PBEsol predicts that Sr₂Na₅As₃ (I4/mmm) (remark: doubtful: it includes the strain energy of another functional's geometry) has an enthalpy of formation of -0.6 eV per atom.

GW (G₀W₀@PBE) gives ordered Ga₀.₅Al₀.₅Sb (R3m) a computed minimum direct band gap of 0.635 eV.

r²SCAN gives rock-salt BaS a lattice constant a of 6.451 angstrom, a ρ of 4.190 g/cc and an average distance from each atom to its closest neighbor of 3.226 angstrom. Measurements on BaS (Fm-3m) find a = 6.37 Å (face-centered cubic) and a density of 4.25 g/cm³ (given as specific gravity).

PBEsol gives ordered Hg₀.₅Mg₀.₅Se (P3m1) (ordered P3m1 structure with 12% unlike-atom pairs) an enthalpy of formation of -0.7 eV per atom.

WC gives MoGeSi (Cm) a computed bandgap energy of 0.0 eV.

HSE06@PBE gives ordered Ga₀.₇₅Al₀.₂₅N (P3m1) (pressurized to 5 GPa) a computed minimum direct band gap of 3.867 eV. Experimentally, Ga0.75Al0.25N (alloy, P63mc) has a band gap of 3.95 eV (film, 106 nm, 300 K, spectroscopic ellipsometry).

vdW-DF-cx gives Ga₂In₂P₃Sb (Amm2) an average volume per atom of 26 Å^3/atom.

PBEsol predicts that Pb7SeTe6 (C2/m) (+1.6% biaxial strain in the (001) plane, other dimensions held) has a computed minimum direct band gap of 0.620 eV.

PBEsol predicts that ordered In₀.₇₅Ga₀.₂₅P (I4̄3m) has an average volume per atom of 19 Å^3/atom.

AM05 predicts that Sc₃GaIn₂N₆ (Cm) (cell parameters taken from In₂GaAl₃N₆) has a computed bandgap energy of 2.2 eV.

PBEsol predicts that a sheet of RuFeBr6 (-0.8% biaxial strain in its plane) (remark: doubtful) has a net magnetization of 0.5 μB per atom.

PBEsol predicts that AlNi₂As (Pmc2₁) (+3% isotropic strain within the (100) plane) has an average volume per atom of 13 Å^3/atom.